Task: estimate the HSE06 hybrid DFT result for β-potassium silanide.
Answer: lattice constant a 8.838 Å, lattice constant b 5.411 Å and lattice constant c 6.860 Å
Measurements on it find a = 8.8, b = 5.416, c = 6.823 Å (diffraction, on the paper's own axes).

Q: What does rVV10 give for AgO5Se2 (space group P-1)?
A: The lattice constant a is 5.650 Å, the lattice constant b is 6.806 Å and the lattice constant c is 7.487 Å.

Q: What does r2SCAN meta-GGA give for Hf3NiRu2 (space group P4/mmm)?
A: The lattice constant a is 3.211 Å, the lattice constant c is 9.613 Å, the density is 13.34 g/cm³, the mean distance to the nearest neighbour is 2.772 Å and the shortest distance between two atoms is 2.753 Å.

Q: What does r2SCAN meta-GGA give for Ni substituting for Ir in B2 IrAl (space group Pm-3m) (1 in 16)?
A: The lattice constant a is 2.987 Å, the mean distance from the doped site to its 8 nearest neighbours is 2.535 Å and the change in volume per atom is -0.603 %.